| Formula | Symmetry | Case | Theory | Remark | Result | measured |
|---|---|---|---|---|---|---|
| anatase-type ZrO2 | I41/amd, #141 | (110)-oriented surface, 5.7 Å film | revPBE | - | E_vac − E_CBM 2.82 eV | ZrO2 (phase not stated): electron affinity = 2.4 eV |
| rock-salt LiCl | Fm-3m | (110) surface, 5.4 Å film | SevenNet-l3i5 (machine-learned potential) | - | γ_surf 0.36 J/m² | - |
| AgTaS3 | Cmcm | Re substituting for Ta, 1 in 6 | r2SCAN | doubtful: it includes the strain energy of another functional's geometry | substitution energy 3.60 eV | - |
| W2MoSi6 | C222, #21 | neutral silicon antisite on the tungsten site, 36-atom cell, from the pure elements | MS2 | doubtful: it includes the strain energy of another functional's geometry | defect formation enthalpy ΔHf 4.66 eV | - |
| ordered Ga0.4Al0.6As | Imm2, #44 | (100)-oriented surface, 4.1 Å film | PBE0@PBE | - | calculated direct gap Eg,dir 3.157 eV | - |
| RuNiCu3 | I4mm | - | PBEsol | - | average DOS within approximately ±0.2 eV of the Fermi level 1.000 states/eV per atom | - |
| BC8 Ge | - | - | GFN1-xTB (tight binding) | - | cell volume per atom 22.6 A^3/atom | Ge (Fd-3m): volume = 22.63 Å³/atom (298 K, diffraction) |
| NiIr3 | Pm-3m, #221 | - | PBEsol | - | average DOS within approximately ±0.4 eV of the Fermi level 1.468 states/eV per atom; spin polarization near the Fermi level -2.67 %; highest spin magnetic moment among all atomic sites 0.631 Bohr magnetons | - |
| rutile-type CrO2 | - | (100)-oriented surface, 6.6 Å film | PBEsol | - | electron work function 6.01 eV | - |
| ordered Ge0.5Si0.5O2 | C2221, #20 | germanium-site aluminum, 1 in 4 | PBEsol | - | a 7.192 Å; b lattice parameter 7.203 Å; c-axis length 7.014 Å; mean distance between the dopant and its 4 nearest neighbours 1.744 Å; change in average atomic volume 3.563 % | - |
| Cu | - | (001) film, about 7 Å thick | PBEsol | - | average DOS within approximately ±0.2 eV of the Fermi level 0.361 states/eV per atom | - |
| CoNi2Si6 | Immm | (100) surface, 7.6 Å film | r2SCAN | - | average DOS within approximately ±0.2 eV of the Fermi level 0.259 states/eV per atom | - |
| L10 NiCu | - | (110)-oriented surface, 10.6 Å film | LDA | doubtful: it includes the strain energy of another functional's geometry | γ_surf 2.44 J/m² | - |
| CdZn5Se6 | P3m1, #156 | - | LDA | - | a 3.971 Å; c-axis length 19.72 Å; ρ 5.631 g/cm^3; average nearest-neighbor distance 2.426 Å; average distance between Zn and its 4 nearest neighbours 2.423 Å | - |
| GeSb2S4 | - | neutral Ge vacancy in a sheet, 28-atom cell | rev-vdW-DF2 | - | z_max − z_min of the atomic positions 10.12 Å; average displacement of first-nearest-neighbor atoms away from the defect site -0.102 Å; largest displacement magnitude among host-lattice atoms 1.005 Å | - |
| Zr3C2 | R-3c, #167 | - | PBEsol | - | average DOS within approximately ±0.4 eV of the Fermi level 0.603 states/eV per atom | - |
| AlN | - | (0001) film, about 15 Å thick, with Ga for the outermost Al | PBE | - | E_vac − E_CBM 2.54 eV | - |
| Hf2CoAuSn2 | R3m | - | PBEsol | - | min. optical phonon freq. at Γ (imag. as negative) 87.41 cm⁻¹ | - |
| ordered SnS0.5Se0.5 | Pmn21, #31 | (100)-oriented surface, 4.1 Å film | HSE06@PBE | - | calculated band-gap energy 1.40 eV | - |
| fluorite-type NiSi2 | - | nickel-site iron, 1 in 16 | PBEsol | doubtful | average DOS within approximately ±0.4 eV of the Fermi level 0.290 states/eV per atom | - |
| As3P | R-3m, #166 | - | LDA | - | bulk modulus K 63 GPa | - |
| rutile GeO2 | P42/mnm | P substituting for O, 1 in 16 | r2SCAN | - | total spin magnetic moment of the cell 1 Bohr magnetons; highest spin magnetic moment among all atomic sites 0.436 Bohr magnetons | - |
| Ni3Al4 | C2/m, #12 | - | PBEsol | - | smallest interatomic separation 2.376 Å | - |
| AlBNP | P3m1, #156 | (11-20)-oriented surface, 7.9 Å film | r2SCAN | - | ionization potential (IP) 5.32 eV | - |